First-principles data

orthorhombic FePtNi$_{2}$ intermetallic (Cmmm), Pd$_{\mathrm{Ni}}$, 25% Pd
functional: PBEsol
unit cell dimension a: 5.171 Å
b-axis lattice constant: 7.383 Å
unit-cell edge length c: 2.639 Å
mean distance between the dopant and its 12 nearest neighbours: 2.612 Å
per-atom volume change ΔV/V$_{0}$: 4.873 %

monoclinic scandium indium oxide (Sc$_{5}$InO$_{9}$) (Cm)
functional: PBE
computed bandgap energy: 3.4 eV

vacancy-ordered double perovskite Rb2WCl6 (Fm-3m)
functional: r2SCAN
formation energy: -1.6 eV/atom
observed: formation enthalpy = -1429 kJ/mol (single crystal, 298 K)

beta-Sn (I41/amd), (101) surface, 17.0 Å film
functional: LDA
mean density of states in a window of roughly ±0.2 eV centred on E$_{F}$: 0.496 states/eV per atom

In4GaP5 (R3m), (11-20) surface, 4.1 Å film
functional: r2SCAN
surface energy σ: 0.6 J m-2

rhombohedral cadmium zinc indium oxide (CdZn$_{2}$In$_{2}$O$_{6}$) (R3m), Zn$_{\mathrm{In}}^{0}$ (5-fold site), 44-atom cell
functional: PBE
net spin magnetisation per cell: 1 μB
maximum site-projected spin moment: 0.414 μB

orthorhombic zirconium nickel silicide (ZrNiSi$_{2}$) (Pmn2$_{1}$)
functional: PBE
mean density of states in a window of roughly ±0.2 eV centred on E$_{F}$: 0.303 states/eV per atom

AlB2 (P6/mmm)
functional: PBEsol
volume per atom: 8 Å³ per atom

TaMoN2 (Pmm2), neutral Ta-on-Mo antisite, 32-atom cell, from the pure elements
functional: PBE
formation energy: -1.6 eV

wurtzite SiGe (P63mc), Sb substituting for Ge, 1 in 18
functional: optB88-vdW
computed max. energy gap near E$_{F}$: 0.266 eV
computed HOMO-LUMO energy gap ΔE$_{HL}$: 0.000 eV
observed: Si0.5Ge0.5 (alloy, amorphous): optical gap = 1.45 eV (film, hydrogenated a-Si,Ge:H, about 50 at.% Ge, glow discharge, Tauc plot)

tetragonal calcium zinc fluoride (CaZnF$_{4}$) (I4$_{1}$/a)
functional: PET-MAD-S 1.6 (machine-learned potential)
volume per atom: 13 Å³ per atom
observed: volume = 13.00 Å³/atom (diffraction)

monoclinic Si$_{5}$C (C2/m), As$_{\mathrm{Si}}$ (site 1 of 5), 1 in 20
functional: LDA
remark: doubtful: it includes the strain energy of another functional's geometry
substitution energy: 0.1 eV

(100)-oriented monoclinic ordered CoGe$_{0.5}$Si$_{0.5}$ surface (P2$_{1}$), 8.9 Å film
functional: rSCAN
remark: doubtful: it includes the strain energy of another functional's geometry
surface energy σ: 1.6 J m-2

orthorhombic ordered Sr$_{0.25}$Ca$_{0.75}$Si$_{2}$ (C222)
functional: PBE
remark: doubtful: it includes the strain energy of another functional's geometry
formation energy: -0.4 eV/atom

trigonal Cd$_{3}$SeTe$_{2}$ (P3m1), V$_{\mathrm{Te}}^{0}$ (site 2 of 4), 36-atom cell
functional: PBE0@PBE
computed max. energy gap near E$_{F}$: 1.821 eV
computed HOMO-LUMO energy gap ΔE$_{HL}$: 1.821 eV

Zr2Ta5C7 (C2/m), neutral Zr-on-Ta antisite (site 3 of 3), 28-atom cell
functional: PW91
mean density of states in a window of roughly ±0.4 eV centred on E$_{F}$: 0.287 states/eV per atom